DFT results

Crystal	Space group	Case	Method	Remark	Result	measured
TiCoCu$_{2}$	P4/mmm	-	DFT (PBEsol)	doubtful: the cell and its end members may not have kept one structure	mixing energy relative to TiCu$_{3}$ and TiCo$_{3}$ in the Pm-3m structure -70.63 meV/atom	-
Y$_{3}$C	R-3m	-	hybrid DFT (HSE06)	-	D(E) averaged from about 0.2 eV below to about 0.2 eV above E$_{F}$ 0.961 states/eV per atom; average v$_{F}$ 2.133 10⁵ m/s	-
In4GaAlAs6	Pm	neutral H interstitial, 24-atom cell, from the pure elements	PET-OMat-S (machine-learned potential)	-	formation energy 0.87 eV	-
Y$_{4}$Co$_{4}$InGa	P4/m	-	DFT (PBEsol)	-	bulk elastic modulus 93 GPa	-
Ba$_{2}$YFe$_{3}$O$_{8}$	P4/mmm	$\mathrm{F_{O}}$ center (site 3 of 3), 12.5% F	DFT (r2SCAN)	not the ground state	D(E) averaged from about 0.4 eV below to about 0.4 eV above E$_{F}$ 0.266 states/eV per atom; spin polarisation in the vicinity of the Fermi level -86.09 %; total magnetic moment per cell 13.54 μ_B; largest atomic spin magnetic moment 3.753 μ_B	-
NbRhAs	Pnma	-	optB86b-vdW	-	D(E) averaged from about 0.4 eV below to about 0.4 eV above E$_{F}$ 0.677 states/eV per atom	-
Nb$_{2}$CSTe	P3m1	nanosheet, 1 layer	TPSS	doubtful	WF 5.77 eV	-
In$_{4}$Al$_{3}$P$_{5}$Sb$_{2}$	Cm	$\mathrm{Va_{Al}}^{×}$ center (site 3 of 3), 42-atom cell	r2SCAN+D3(BJ)	doubtful	total magnetic moment per cell 0.370 μ_B; largest atomic spin magnetic moment 0.073 μ_B	-
Sn$_{3}$P$_{4}$	R-3m	(11-20) slab, 4.1 Å film	AM05	doubtful	D(E) averaged from about 0.2 eV below to about 0.2 eV above E$_{F}$ 0.404 states/eV per atom	-
La2Pd3RuGe4	P-4m2	neutral Ru-on-Pd antisite (5-fold site), 30-atom cell, from the pure elements	DFT (r2SCAN)	-	formation energy 0.79 eV	-
SrCoNi$_{2}$	R-3m	-	MACE-MPA-0 (machine-learned potential)	-	bulk elastic modulus 72 GPa	-
Cu$_{2}$SiTe$_{4}$	P-42m	$\mathrm{Pd_{Cu}}$ center, 1 in 8	DFT (r2SCAN)	-	a 5.972 angstrom; c 5.477 angstrom; average bond length at the dopant site (4 nearest neighbors) 2.592 angstrom; relative change in volume per atom 0.785 %	-
TiSi	Cmmm	(100) slab, 16.2 Å film	DFT (PBEsol)	doubtful	D(E) averaged from about 0.2 eV below to about 0.2 eV above E$_{F}$ 0.581 states/eV per atom	-
Sc$_{2}$FeIn	P4/mmm	(110) slab, 6.7 Å film	PBEsol+SOC	doubtful: it includes the strain energy of another functional's geometry	surface energy γ 1.66 J m⁻²	-
CsVP$_{2}$S$_{7}$	C2	$\mathrm{Va_{S}}^{×}$ center (site 2 of 4), 33-atom cell, from the pure elements	PET-OMat-S (machine-learned potential)	-	formation energy 1.00 eV	-
In$_{2}$Al$_{2}$NAs$_{3}$	Amm2	$\mathrm{Va_{In}}^{×}$ center (next to 2 As and 2 N), 32-atom cell	DFT (LDA)	-	D(E) averaged from about 0.4 eV below to about 0.4 eV above E$_{F}$ 0.337 states/eV per atom	-
Zr$_{2}$MnZn	P4/mmm	$\mathrm{Va_{Zn}}^{×}$ center, 32-atom cell, from the pure elements	SevenNet-0 (machine-learned potential)	-	formation energy 1.60 eV	-
Ga$_{7}$AlP$_{8}$	Cm	$\mathrm{B_{Ga}}$ center (site 2 of 7), 14.3% B	revPBE0	-	theoretical maximum bandgap in the neighbourhood of the Fermi energy 2.004 eV; theoretical energy separation between the highest filled and lowest empty states 2.004 eV	-
MgSc$_{2}$N	P6$_{3}$/mmc	(10-10) slab, 8.3 Å film	DFT (LDA)	doubtful: it includes the strain energy of another functional's geometry	surface energy γ 1.58 J m⁻²	-
Mg$_{2}$Zn$_{3}$Ga$_{4}$	Fmmm	-	DFT (PBEsol)	-	lowest ω$_{opt}$(Γ) (< 0 if imaginary) 35.54 1/cm	-
hexagonal GaTe	P63/mmc	-	M08-HX	-	theoretical maximum bandgap in the neighbourhood of the Fermi energy 3.107 eV; theoretical energy separation between the highest filled and lowest empty states 3.107 eV	GaTe (P63/mmc): smallest direct gap = 1.45 eV (film, optical transmission)
La$_{5}$GaTe$_{8}$	I-4	-	DFT (PBEsol)	-	a 9.519 angstrom; c 9.533 angstrom	-
HfMoN$_{2}$	Pnma	-	hybrid DFT (HSE06)	-	D(E) averaged from about 0.4 eV below to about 0.4 eV above E$_{F}$ 0.189 states/eV per atom	-
L10 VIr	-	$\mathrm{Pb_{Ir}}$ center, 1 in 16	DFT (PBEsol)	-	substitution energy E$_{sub}$ 2.14 eV	-